DFT results

| formula | space group | case | lab value | theory | result |
|---|---|---|---|---|---|
| AgAl7 | R-3m, No. 166 | neutral interstitial H (H_{i}), 32-atom cell | - | LDA | density of states within about 0.4 eV of the Fermi level 0.339 states/eV per atom |
| alpha-PbO2-type GeO2 | - | P replacing Ge (P_{Ge}), 1 in 8 | - | r²SCAN | lattice constant a 4.325 Å; lattice constant b 5.324 Å; lattice constant c 4.784 Å; mean distance from the doped site to its 6 nearest neighbours 1.753 Å; change in volume per atom 0.577 % |
| Na2AcSbTe4 | P2/m, No. 10 | neutral antisite Te on the Sb sublattice (Te_{Sb}), 32-atom cell | - | r²SCAN | calculated widest gap near the Fermi level 0.739 eV; calculated gap between filled and empty levels 0.000 eV |
| Ta2Nb2As7P | P1 | - | - | PET-OMat-S (machine-learned potential) | bulk modulus 119 GPa |
| Cu4ZnCoPb2Se8 | Amm2, No. 38 | - | - | r²SCAN | calculated band gap 0.00 eV |
| NiPo | P6_3/mmc, No. 194 | neutral native Po interstitial (Po_{i}), 32-atom cell, Ni-rich | - | PBEsol | defect formation energy 4.42 eV |
| SrGa2Te4 | Cccm, No. 66 | La replacing Sr (La_{Sr}), 16.7% La | undoped SrGa2Te4 (I4/mcm): band gap 0.93 eV (powder, 295 K, diffuse reflectance) | r²SCAN | calculated widest gap near the Fermi level 0.644 eV; calculated gap between filled and empty levels 0.000 eV |
| Y6GaSb2 | P-62m | (10-10) surface, 21.2 Å film | - | SG4 | work function 3.04 eV |